sinoite (Si2N2O), uniaxial ε_[010] = +2.4%, ε⊥ = 0 / PBE / ε(0) 6.3 [observed: unstrained Si2N2O (orthorhombic, Cmc21): static permittivity 6.1 (ceramic, sintered with Li2O additive)]
Co (Fm-3m), -0.5% uniaxial strain along [110] / PET-OMat-S (machine-learned potential) / volume per atom 10.8 A^3/atom [observed: unstrained Co (Fm-3m): volume 11.17 Å³/atom (diffraction)]
TiBiAl2O6 (R32) / MACE-MPA-0 (machine-learned potential) / volume per atom 10.4 A^3/atom
Li2SnWO6 (P4/m) / HSE06@PBE / calculated minimum direct band gap 4.237 eV